Computed values

PBE gives Sn3Ge (tin germanide) [No. 115] (under biaxial strain of -1.6% in the (001) plane) a near-Fermi-level density of states (DOS, window half-width ≈ 0.2 eV) of 0.090 states/eV per atom, a strain-induced change in total energy of 3.599 meV atom⁻¹ and an average in-plane stress (σxx + σyy)/2 (tensile > 0) of -1.088 GPa.
SevenNet-l3i5 (machine-learned potential) gives GaScInN3 [P3m1] (remark: without LO-TO splitting) an ω_max(Γ) of 573 cm^-1.
r2SCAN gives MgCuPI [P4/mmm] a near-Fermi-level density of states (DOS, window half-width ≈ 0.2 eV) of 0.592 states/eV per atom.
r²SCAN+D3(BJ) gives MoReSe4 (molybdenum rhenium selenide) [No. 187] (4.5 GPa) an atomic volume of 18.8 Å³ per atom.
SCAN predicts that CrAl3O6 (chromium aluminum oxide) [No. 146] (3 GPa) (remark: doubtful: the k-points may have missed a band edge, or a crossing of bands) has a CBM effective mass of 3.06 mₑ.
LDA predicts that AlGaO3 [R3c] (+2.4% biaxial strain in the (0001) plane) has a hole eff. mass (directional harmonic avg.) of 2.147 mₑ, a strain-induced change in total energy of 16.20 meV atom⁻¹ and an average in-plane stress (σxx + σyy)/2 (tensile > 0) of 12.13 GPa.
PBEsol predicts that NbN [Fm-3m] has a bulk modulus B0 of 335 GPa. As measured, it has a bulk modulus of 319 GPa (on a polycrystal).
r2SCAN gives VMnN2Br2 [No. 187] (under biaxial strain of +1.5% in the (0001) plane) a near-Fermi-level density of states (DOS, window half-width ≈ 0.2 eV) of 0.372 states/eV per atom, a spin polarisation in the vicinity of the Fermi level of 80.39 % and a maximum local spin moment of 4.396 μ_B.
PBEsol predicts that Mo5Cr2 intermetallic [No. 69] has a lattice parameter a of 3.072 Å, a length of lattice vector b of 4.350 Å, a length of lattice vector c of 29.88 Å, a ρ_calc of 9.709 g/cm^3, an average nearest-neighbour interatomic distance of 2.585 Å and a minimum first-shell coordination distance d_min of Cr of 2.552 Å.
PBE gives zinc-blende AlAs an atomic volume of 23.6 Å³ per atom. As measured, AlAs (F-43m) has a volume of 22.67 Å³/atom (diffraction).
PET-MAD-S 1.6+D3(BJ) (machine-learned potential) predicts that Sc3InAl4N8 (scandium indium aluminum nitride) [No. 166] has an isotropic shear modulus μ (Hill approximation) of 172.1 GPa, a Young's modulus (Voigt–Reuss–Hill average) of 413.0 GPa, an elastic constant C11 of 470.3 GPa, an elastic constant C12 of 118.2 GPa, an elastic constant C13 of 87.09 GPa and an elastic constant C33 of 538.4 GPa.
r2SCAN gives HfTiV2O8 (hafnium titanium vanadium oxide) [No. 21] (remark: doubtful) a near-Fermi-level density of states (DOS, window half-width ≈ 0.4 eV) of 0.406 states/eV per atom and a spin polarisation in the vicinity of the Fermi level of 99.46 %.
PBEsol predicts that HfZr2CN2 [No. 156] has a ρ_calc of 9.271 g/cm^3, an average nearest-neighbour interatomic distance of 2.274 Å, a lattice parameter a of 3.238 Å, a length of lattice vector c of 7.911 Å and a ⟨d⟩ from the Zr site to its 6 NNs of 2.293 Å.
PBEsol predicts that GaAl2InPAs3 [No. 6] (under biaxial strain of +1.5% in the (001) plane) has a CBM effective mass of 0.08 mₑ.
PBEsol predicts that theta-Al2O3 [No. 12] (under biaxial strain of -4.5% in the (001) plane) has a strain component in the direction normal to (001) of 3.696 %.
MACE-MPA-0 (machine-learned potential) gives Zn3MgS3Te [No. 156] an elastic constant C44 of 18.57 GPa.
PBE+SOC gives alpha-Hf a near-Fermi-level density of states (DOS, window half-width ≈ 0.2 eV) of 0.807 states/eV per atom.
PBE predicts that CoNiCu [Imm2] (-1.5% biaxial strain in the (100) plane) has a near-Fermi-level density of states (DOS, window half-width ≈ 0.2 eV) of 1.138 states/eV per atom, an average Fermi velocity of 2.398 10⁵ m/s, a spin polarisation in the vicinity of the Fermi level of -73.09 % and a maximum local spin moment of 1.651 μ_B.
PBEsol gives Ta3FeS6 (tantalum iron sulfide) [No. 182] (-0.5% uniaxial strain parallel to [0001]) a near-Fermi-level density of states (DOS, window half-width ≈ 0.4 eV) of 0.364 states/eV per atom, a spin polarisation in the vicinity of the Fermi level of 2.37 %, a maximum local spin moment of 0.374 μ_B, a strain-induced change in total energy of 0.273 meV atom⁻¹ and a tension-positive uniaxial stress of -0.936 GPa.
HSE06@PBE predicts that cubic MoZnSr2O6 (-3% biaxial (110) strain at constant perpendicular cell length) has a calculated E_gap of 3.94 eV. As measured, unstrained MoZnSr2O6 (I4/m) has a band gap of 2.7 eV (powder, diffuse reflectance).
HSE06@PBE predicts that Ga3AlN4 [Cm] (-1.5% uniaxial strain along [001]) has a calculated direct gap Eg,dir of 3.735 eV. Experimentally, Ga3AlN4 (alloy, P63mc) has a band gap of 3.95 eV (film, 106 nm, 300 K, spectroscopic ellipsometry).
LDA predicts that BaCa2Sb2 (barium calcium antimonide) [No. 164] has a bulk modulus B0 of 35 GPa.
PBE gives LaYAl2O6 (lanthanum yttrium aluminum oxide) [No. 121] (under biaxial strain of -1% in the (001) plane) a hole eff. mass (directional harmonic avg.) of 1.014 mₑ, a strain-induced change in total energy of 2.321 meV atom⁻¹ and an average in-plane stress (σxx + σyy)/2 (tensile > 0) of -3.319 GPa.
HSEsol gives In4Cl3Br [No. 123] a calculated E_gap of 1.32 eV.